Simulation summary

When the (1 1 0) facet of AlGaP2 (I-42d, No. 122) (9.6 Å slab) is calculated with GGA-PBE, the VBM depth below vacuum is 5.56 eV.
We ran r2SCAN+rVV10 on a sheet of alpha-V2O5 (Pmmn) (1 layer) and found that its VBM depth below vacuum is 9.17 eV.
When a two-dimensional (2D) nanosheet of rhombohedral GeSe (R3m, No. 160) (number of layers: 2) is calculated with rSCAN (remark: doubtful), the VBM depth below vacuum is 4.70 eV. When GeSe (orthorhombic (GeS-type, Pnma)) is measured, the ionisation energy is 5.47 eV (photoemission).
When the (110) surface of chalcopyrite LiInSe2 (I-42d) (4.2 Å film) is calculated with HSE06@PBE, the VBM depth below vacuum is 6.52 eV.
When the (11-20) facet of Al2GaIn2P5 (R3m, No. 160) (6.0 Å slab) is calculated with DFT-LDA, the VBM depth below vacuum is 5.66 eV.
We ran r²SCAN on the (10-10) facet of SnLi2F6 (P-31m, No. 162) (8.7 Å slab) and found that its VBM depth below vacuum is 9.33 eV.
We ran r²SCAN on the (11-20) surface of LiAgCl2 (R3m) (8.0 Å film) and found that its VBM depth below vacuum is 6.78 eV.
When the (001) surface of Ag2CO3 (P21/m) (9.8 Å film) is calculated with r²SCAN, the VBM depth below vacuum is 6.40 eV.
We ran HSE on the (010) surface of SnGeTe2 (Cm) (6.4 Å film) and found that its VBM depth below vacuum is 4.68 eV.
We ran GGA-PBEsol on the (0 0 1) facet of TiO2 (Pnma, No. 62) (18.0 Å slab) and found that its VBM depth below vacuum is 6.65 eV. Measurements on TiO2 (P42/mnm) find an ionisation energy of 7.36 eV (single crystal, (001) face, photoelectron spectroscopy).
When the (1 0 0) facet of Hg2Cd3Te5 (I-4m2, No. 119) (6.9 Å slab) is calculated with GGA-PBEsol, the VBM depth below vacuum is 5.05 eV.
When a two-dimensional (2D) nanosheet of BP (P-6m2, No. 187) (number of layers: 3) is calculated with rev-vdW-DF2, the VBM depth below vacuum is 5.25 eV.
When the (11-20) facet of w-InN (3.5 Å slab) is calculated with GGA-PBE, the VBM depth below vacuum is 5.56 eV.
When the (10-11) facet of beta-quartz-type BeF2 (10.0 Å slab) is calculated with r²SCAN, the VBM depth below vacuum is 9.35 eV.
When the (010) surface of demicheleite-(I) (BiSI) (Pnma) (6.3 Å film) is calculated with GGA-PBEsol, the VBM depth below vacuum is 5.49 eV. In the lab, BiSI (Pnma) shows an ionisation energy of 6.1 eV (approximate, BiOI contamination on sample surface).
We ran WC on the (0 1 0) facet of TiSiO4 (Pmc2_1, No. 26) (15.3 Å slab) and found that its VBM depth below vacuum is 6.51 eV.
We ran revPBE on the (0001) facet of hexagonal La2O3 (P-3m1, No. 164) (12.4 Å slab) and found that its VBM depth below vacuum is 5.42 eV.
We ran GGA-PBE on the (1 0 0) facet of tetragonal GeO2 (8.9 Å slab) and found that its VBM depth below vacuum is 8.38 eV.
When a two-dimensional (2D) nanosheet of SbGaSe2Te (C2/m, No. 12) (number of layers: 2) is calculated with DFT-LDA, the VBM depth below vacuum is 5.11 eV.
We ran HSEsol on the (11-20) facet of AlCu2ScO4 (P-3m1, No. 164) (7.5 Å slab) and found that its VBM depth below vacuum is 4.95 eV.
We ran DFT-LDA on the (0 1 0) facet of PdK2O2 (Immm, No. 71) (7.9 Å slab) and found that its VBM depth below vacuum is 2.62 eV.
When a two-dimensional (2D) nanosheet of BAs (P6_3/mmc, No. 194) (number of layers: 4) is calculated with r²SCAN, the VBM depth below vacuum is 5.19 eV.
When a sheet of Cu2WS2Se2 (Fmm2) (1 layer) is calculated with PBE+D3(BJ) (remark: doubtful), the VBM depth below vacuum is 5.26 eV.
We ran SCAN on the (11-20) facet of HgCd2S2Te (P3m1, No. 156) (6.4 Å slab) and found that its VBM depth below vacuum is 5.77 eV.